We ran SOGGA on BaAgZn6 (P4/mmm) and found that its density of states within about 0.2 eV of the Fermi energy is 0.501 states/eV per atom. We ran DFT-PBEsol on ScPt5As (P4/mmm) and found that its density of states within about 0.2 eV of the Fermi energy is 0.228 states/eV per atom, its Hill-averaged shear modulus G_H is 81.36 GPa, its polycrystalline Young's modulus (Hill) is 216.8 GPa, its stiffness matrix element C11 is 308.2 GPa, its stiffness matrix element C12 is 177.5 GPa and its stiffness matrix element C13 is 168.2 GPa. We ran DFT-r2SCAN on Zr2Ti2C3 (C2/m) (+3% shear strain between [001] and [010]) and found that its density of states within about 0.2 eV of the Fermi energy is 0.389 states/eV per atom, its elastic strain energy is 5.731 meV per atom and its shearing stress is 4.551 GPa. We ran DFT-r2SCAN on LuYTl6 (P4/mmm) (+3% [100]/[001] shear strain) and found that its density of states within about 0.2 eV of the Fermi energy is 0.452 states/eV per atom, its elastic strain energy is 1.733 meV per atom and its shearing stress is 0.705 GPa. When WAlS4 (Cmmm) is calculated with DFT (LDA), the density of states within about 0.2 eV of the Fermi energy is 0.626 states/eV per atom. When YRuPd (Imma) is calculated with HLE17, the density of states within about 0.2 eV of the Fermi energy is 0.692 states/eV per atom. When a 2D form of Mo4Se3Te5 is calculated with DFT (LDA), the density of states within about 0.2 eV of the Fermi energy is 0.264 states/eV per atom. In the lab, unstrained Co2B (I4/mcm) shows an ordered moment of 0.81 μB (single crystal, for Co, magnetometry). We ran DFT-PBEsol on Co2B (I4/mcm) (-0.5% axial strain in the [110] direction) and found that its density of states within about 0.2 eV of the Fermi energy is 1.034 states/eV per atom, its spin polarisation in the vicinity of the Fermi level is -48.99 %, its largest on-site spin moment is 0.960 μ_B, its elastic strain energy is 0.170 meV per atom and its applied uniaxial stress (σ > 0 for tension) is -1.593 GPa. When PdSn4 (Ccce) (+3% axial strain in the [100] direction) is calculated with AM05, the density of states within about 0.2 eV of the Fermi energy is 0.410 states/eV per atom. We ran r²SCAN+rVV10 on Ca2MoO4 (I4/mmm) and found that its density of states within about 0.2 eV of the Fermi energy is 0.340 states/eV per atom. We ran r²SCAN-L on Hf2PtGe (P21/m) (+1.5% biaxial strain in the (001) plane) and found that its density of states within about 0.2 eV of the Fermi energy is 0.620 states/eV per atom. When TiSnS2Se2 (C2/m) (+1.6% biaxial strain in the (100) plane, other dimensions held) is calculated with DFT-HSE06, the density of states within about 0.2 eV of the Fermi energy is 0.108 states/eV per atom. When YCu4Al2 (I4/mmm) (-2.4% (001) biaxial strain) is calculated with DFT-r2SCAN, the density of states within about 0.2 eV of the Fermi energy is 0.357 states/eV per atom, the elastic strain energy is 16.87 meV per atom and the mean in-plane normal stress in the tension-positive convention is -7.829 GPa. We ran PBEsol+D3(BJ) on CdSnS (P3m1) (-1.2% (0001) biaxial strain) and found that its density of states within about 0.2 eV of the Fermi energy is 0.327 states/eV per atom and its average electron speed at the Fermi level is 7.609 10⁵ m/s. We ran PBEsol+SOC on Ir5Cu (P4/mmm) (on the lattice of Ni5Cu) and found that its density of states within about 0.2 eV of the Fermi energy is 0.636 states/eV per atom. We ran DFT (LDA) on full-Heusler ZrCo2Ga (-1% (001) biaxial strain) and found that its density of states within about 0.2 eV of the Fermi energy is 0.769 states/eV per atom, its average electron speed at the Fermi level is 2.521 10⁵ m/s, its spin polarisation in the vicinity of the Fermi level is 19.07 %, its largest on-site spin moment is 0.341 μ_B, its elastic strain energy is 1.898 meV per atom and its mean in-plane normal stress in the tension-positive convention is -1.497 GPa. We ran DFT-r2SCAN on FeCo4Ga3 (R-3m) (-1% (0001) biaxial strain) and found that its density of states within about 0.2 eV of the Fermi energy is 0.442 states/eV per atom, its spin polarisation in the vicinity of the Fermi level is 12.72 % and its largest on-site spin moment is 2.932 μ_B. When HfTiN (P4/nmm) is calculated with BEEF-vdW, the density of states within about 0.2 eV of the Fermi energy is 0.553 states/eV per atom, the Hill-averaged shear modulus G_H is 110.4 GPa, the polycrystalline Young's modulus (Hill) is 276.9 GPa, the stiffness matrix element C11 is 327.9 GPa, the stiffness matrix element C12 is 146.9 GPa and the stiffness matrix element C13 is 122.3 GPa. When ZrAgGe (I4/mmm) is calculated with WC, the density of states within about 0.2 eV of the Fermi energy is 0.285 states/eV per atom. We ran DFT-PBEsol on V2IrRh (Cmmm) (+3.6% [100]/[001] shear strain) and found that its density of states within about 0.2 eV of the Fermi energy is 0.759 states/eV per atom, its elastic strain energy is 4.196 meV per atom and its shearing stress is 2.829 GPa. We ran WC on CoCuIn (I4mm) and found that its density of states within about 0.2 eV of the Fermi energy is 0.732 states/eV per atom, its average electron speed at the Fermi level is 2.710 10⁵ m/s, its Hill-averaged shear modulus G_H is 47.57 GPa, its polycrystalline Young's modulus (Hill) is 129.4 GPa, its stiffness matrix element C11 is 178.8 GPa and its stiffness matrix element C12 is 147.2 GPa. We ran DFT-HSE06 on AlGa (Cmcm) (remark: doubtful: it relaxed to a cell whose proportions differ from the given one's by over 8%) and found that its density of states within about 0.2 eV of the Fermi energy is 0.461 states/eV per atom and its average electron speed at the Fermi level is 11.41 10⁵ m/s. When NbB3 (R-3m) is calculated with DFT (LDA), the density of states within about 0.2 eV of the Fermi energy is 0.098 states/eV per atom. We ran AM05 on AuCuSb (F-43m) and found that its density of states within about 0.2 eV of the Fermi energy is 0.337 states/eV per atom and its average electron speed at the Fermi level is 9.410 10⁵ m/s.